Computed values

Within PBE+U, Ni6ScO8 (P-1, triclinic) is found to have a net magnetization of 0.47 μB per atom.

Within PBE, a sheet of GeSSe (both in-plane lattice constants changed by +3%) is found to have a strain energy of 17.54 meV per atom and an average in-plane stress (tensile positive) of 2.611 N/m.

WS2 (P63/mmc) (+2.4% biaxial strain in the (0001) plane, other dimensions held) was studied in optB86b-vdW (remark: without LO-TO splitting), where its highest optical phonon frequency at Γ equals 420 cm-1. When WS2 (P63/mmc) is measured, the highest zone-centre phonon is 438 cm⁻¹ (at 300 K, by infrared reflectance, on a pressed pellet).

SnPb4Se5 (I4/mmm, tetragonal) (-2% biaxial strain parallel to (001)) was studied in PBE, where its cell parameter a equals 4.289 Å, its cell parameter along the c axis equals 31.07 Å, its density equals 7.801 g cm⁻³, its ⟨dNN⟩ equals 3.033 Å, its minimum distance from Pb to its nearest neighbors equals 3.033 Å and its maximum first-shell bond length around lead equals 3.159 Å.

Within rev-vdW-DF2, PbSiCSn (Pmm2, orthorhombic) (at the lattice parameters of GeSiCSn) is found to have a DOS near EF (about ±0.2 eV) of 0.244 states/eV per atom.

ruthenium diselenide (Pnnm, orthorhombic) ([010] axis strained by -2.4%, remaining dimensions unchanged) was studied in GW (G0W0@PBE), where its calculated electronic band gap equals 0.75 eV. Measurements on unstrained RuSe2 (Pa-3) find a band gap of 0.76 eV (single crystal, optical absorption).

PtMoTe4 (P-6m2, hexagonal) was studied in LDA, where its ΔEf equals -0.16 eV atom⁻¹.

Within PBEsol, AgCuK4P2 (C2/m, monoclinic) (+1% biaxial strain parallel to (100)) is found to have a maximum first-shell bond length around potassium of 4.038 Å and an out-of-plane strain normal to (100) of -0.712 %.

Ni2PI (R-3m) was studied in r²SCAN, where its DOS near EF (about ±0.2 eV) equals 0.622 states/eV per atom and its ⟨vF⟩ equals 4.168 10⁵ m/s.

ordered Zr0.5Hf0.5H (Pmm2, orthorhombic) was studied in PET-OMat-S (machine-learned potential), where its ΔEf equals -0.42 eV atom⁻¹.

KScSn2O6 (Pmm2) (-1.5% biaxial strain in the (010) plane) was studied in PBE, where its electron effective mass m* equals 0.30 m₀.

Nb3Zr2C2N3 (I4mm, tetragonal) (+1.5% biaxial strain parallel to (100)) was studied in PBE, where its cell parameter along the c axis equals 23.11 Å, its density equals 7.403 g cm⁻³, its ⟨dNN⟩ equals 2.238 Å, its minimum distance from C to its nearest neighbors equals 2.198 Å, its maximum first-shell bond length around carbon equals 2.372 Å and its out-of-plane strain normal to (100) equals -1.018 %.

Within HSE06@PBE, indium(III) phosphide is found to have a calculated smallest valence-to-conduction band gap at the same k-point of 1.332 eV. As measured, it has a band gap of 1.35 eV (cubic (-43m)).

ZrHfBa2O6 (P4/mmm, tetragonal) was studied in r²SCAN, where its calculated electronic band gap equals 3.85 eV.

Within WC, Zr2PbBaO6 (Amm2, orthorhombic) is found to have a calculated smallest valence-to-conduction band gap at the same k-point of 3.771 eV.

Zn8SSe4Te3 (P3m1, trigonal) was studied in PET-OMat-S (machine-learned potential), where its elastic stiffness coefficient c44 equals 19.84 GPa, its isotropic Poisson ratio (VRH) equals 0.300, its speed of sound (longitudinal, polycrystalline) equals 3.989 km s⁻¹, its transverse sound velocity vt of the polycrystalline aggregate equals 2.132 km s⁻¹ and its Debye temperature ΘD from the average sound velocity equals 241.2 K.

Within SevenNet-0+D3(BJ) (machine-learned potential), Y4P2O3 (P-6m2, hexagonal) is found to have a ΔEf of -2.46 eV atom⁻¹.

monoclinic aluminium niobate (C2/m, monoclinic) was studied in MACE-MPA-0 (machine-learned potential), where its cell volume per atom equals 12.3 Å^3/atom.

B1 gallium(III) phosphide was studied in r²SCAN, where its cell volume per atom equals 16.7 Å^3/atom. In experiments on GaP (F-43m), the volume is 20.24 Å³/atom (diffraction).

Within PBEsol, ordered Mg0.75Zn0.25O (P4/mmm, tetragonal) is found to have a cell volume per atom of 9.5 Å^3/atom.

Within PBEsol, α-manganese sulphate (ferromagnetic configuration) is found to have a cell volume per atom of 12.0 Å^3/atom. In the lab, MnSO4 (Cmcm) shows a volume of 12.09 Å³/atom (diffraction).

Ga6GdNa (P4/mmm, tetragonal) was studied in PBE, where its calculated electronic band gap equals 0.00 eV.

Within LDA (VWN), anatase-type stannic oxide is found to have an electron effective mass m* of 0.21 m₀. In experiments on SnO2 (P42/mnm), the electron mass is 0.3 m_e (density-of-states).

TiAu2CO (Amm2, orthorhombic) was studied in PBEsol, where its spin polarization near EF equals 0.26 % and its maximum local spin moment equals 0.119 μB.